Computed values

optB86b-vdW gives AuAgTl₂S₂ [No. 2] a volume of 25.6 Å³/atom.
DFT-HSE06 gives TaCu₂LiSe₄ [No. 111] a volume of 25.9 Å³/atom.
DFT-r2SCAN predicts that AgBiSnSe3 [C2/m] has an energy of formation of -0.34 eV/atom.
DFT-r2SCAN predicts that ZrNbNi2Ga2 [P-62m] has a volume of 14.9 Å³/atom.
DFT-HSE06 predicts that alpha-lanthanum metaborate has a computed band gap of 7.34 eV.
r2SCANh predicts that ZnFeCrO4 [Imma] has a largest atomic moment of 4.00 μB, a magnetisation of 0.32 T and a lead of parallel spins over the best other order of -37 meV per magnetic atom.
HSEsol predicts that Th₃BiSe₄Cl [No. 6] has a volume of 26.2 Å³/atom.
DFT-r2SCAN gives Mn3Ni2Cu4Al3 [P-3m1] a density of 6.80 g/cm³, an energy above competing phases of 26 meV/atom, a cohesive energy of 4.09 eV/atom and a states at Fermi level of 0.40 per eV per atom.
DFT-PBEsol predicts that fluorite-type Ga₂Pt [No. 225] has a density of 10.71 g/cm³ and a states at Fermi level of 0.38 per eV per atom.
DFT-PBE predicts that beryllium fluoride [No. 217] has a volume of 17.0 Å³/atom. In the lab, it shows a volume of 17.24 Å³/atom (diffraction).
r2SCAN+U predicts that LiNi4O5 [I4/m] has a density of 6.06 g/cm³, an energy above competing phases of 20 meV/atom and a states at Fermi level of 0.15 per eV per atom.
DFT-PBEsol gives Cr₃N [No. 182] a density of 7.14 g/cm³ and a states at Fermi level of 0.90 per eV per atom.
DFT-r2SCAN gives CrCuF₅ [No. 15] a computed least direct gap of 1.25 eV.
DFT-r2SCAN gives Eu₃OHF₅ [No. 8] an energy of formation of -3.51 eV/atom.
DFT-r2SCAN gives BiGa₂Au₂ [No. 194] a net moment of 0.00 μB/atom.
DFT-PBE predicts that CaTa2B6 [P6/mmm] has a bulk modulus of 241 GPa.
r2SCAN+D4 gives SbAsCl₂F₆ [No. 59] a density of 3.39 g/cm³ and an energy above competing phases of 19 meV/atom.
DFT-HSE06 predicts that BiSbTe3 [R3m] has a computed least direct gap of 0.65 eV.
DFT-r2SCAN gives CdCr2Se3S [Imm2] a gain of the lowest order found, collinear or not, over the try's own of 0.0 meV per magnetic atom, a gain of a non-collinear order with the crystal held of 0.0 meV per magnetic atom, a gain of a non-collinear order over the lowest collinear one of 0.0 meV per magnetic atom, a gain of a non-coplanar order over the lowest flat or collinear one of 0.0 meV per magnetic atom, a lead of the lowest order, collinear or not, over parallel spins of 0.0 meV per magnetic atom and a magnetisation with spins free to turn of 0.46 T.
r2SCAN+U predicts that VTi₂O₅ [No. 63] has an energy of formation of -3.02 eV/atom.
r2SCAN+U predicts that Na₆Ni₅Mn₆O₂₃ [No. 1] has a net moment of 0.10 μB/atom.
DFT-PBE gives SnPtEr [No. 189] a volume of 21.6 Å³/atom.
DFT-r2SCAN predicts that NaAl(CO3)(OH)2 [Imma] has a density of 2.45 g/cm³, an energy above competing phases of -11 meV/atom and a cohesive energy of 5.09 eV/atom. When it is measured, the density is 2.4 g/cm³ (dawsonite).
DFT-r2SCAN gives Li₂SiAs₂ [No. 9] an energy of formation of -0.54 eV/atom.